First-principles data

| Compound | Symmetry | Case | Functional | Formation enthalpy [eV/atom] | measured |
|---|---|---|---|---|---|
| ScSrCs2Br6 | P-6m2, no. 187 | - | r2SCAN+rVV10 | -2.08 | - |
| Ag2Lu2CaS5 | Cm, no. 8 | - | r2SCAN meta-GGA | -1.68 | - |
| Li6Si2O7 | P-42_1m, no. 113 | - | r2SCAN+rVV10 | -2.59 | - |
| CrCs3F5 | P4/mbm, no. 127 | - | r2SCAN+U | -2.87 | - |
| Cs2TeI6 | Fm-3m | - | r2SCAN meta-GGA | -0.95 | - |
| Co3NaSe6 | Cm, no. 8 | - | r2SCAN meta-GGA | -0.45 | - |
| KInOF2 | P4/mmm | - | r2SCAN meta-GGA | -2.48 | - |
| MgH2F10B2 | P2_1/c, no. 14 | - | r2SCAN+rVV10 | -2.88 | - |
| SnMnO4 | P2/c, no. 13 | - | PBE+U | -1.78 | - |
| NaHF2 | I4/m, no. 87 | ISPIN = 1 | DFT (PBE) | -2.21 | NaHF2 (R-3m): formation enthalpy = -920.5 kJ/mol (298.15 K, evaluated thermochemical table) |
| Li2BC3N3 | Pmmn, no. 59 | - | r2SCAN meta-GGA | -0.22 | - |
| Na2Li3(N3)5 | C2/m | - | r2SCAN meta-GGA | -0.14 | - |
| NbZrC2 | I4_1/amd, no. 141 | - | r2SCAN meta-GGA | -0.82 | - |
| AuCsP2 | C2/m, no. 12 | - | r2SCAN+rVV10 | -0.39 | - |
| BaBi2O6 | P-31m | - | r2SCAN+rVV10 | -1.55 | - |
| Pr2SiB5 | Cmmm, no. 65 | - | DFT (PBE) | -0.46 | - |
| BePtMn3 | P2_12_12_1, no. 19 | - | r2SCAN meta-GGA | -0.40 | - |
| Be3ScAs3 | R-3, no. 148 | - | r2SCAN meta-GGA | -0.61 | - |
| NiYB2 | Pnma, no. 62 | - | r2SCAN meta-GGA | -0.49 | - |
| CaSiF6 | Fm-3m | - | PBE0 | -3.68 | CaSiF6 (tetragonal): formation enthalpy = -3.659 eV/atom (298.15 K) |
| Ba2CuBS4 | Fddd | - | DFT (PBE) | -1.21 | - |
| EuSO4 | P21/m | - | r2SCAN meta-GGA | -2.32 | - |
| cubic perovskite FeSrO3 | - | - | r2SCAN+U | -2.24 | - |
| MoFeSm2O6 | P2_1/c, no. 14 | - | HSE06 hybrid DFT | -2.69 | - |
| Cs3AgSn4 | Cmcm | no spin | r2SCAN meta-GGA | -0.29 | - |
| HgNa4P2 | R-3m, no. 166 | - | r2SCAN+rVV10 | -0.45 | - |
| Tl3GaF6 | R-3 | - | DFT (PBE) | -2.16 | - |
| Al3Ag2PtLu3 | P-62m, no. 189 | - | r2SCAN meta-GGA | -0.68 | - |
| MgAlCrO4 | P-4m2 | - | r2SCAN+U | -2.98 | - |
| Pt5SrSi3 | Cmcm, no. 63 | - | r2SCAN meta-GGA | -0.89 | - |
| Ni7Na13O20 | P1, no. 1 | - | r2SCAN+U | -1.26 | - |
| NiBa8 | I-4m2, no. 119 | - | r2SCAN meta-GGA | 0.02 | - |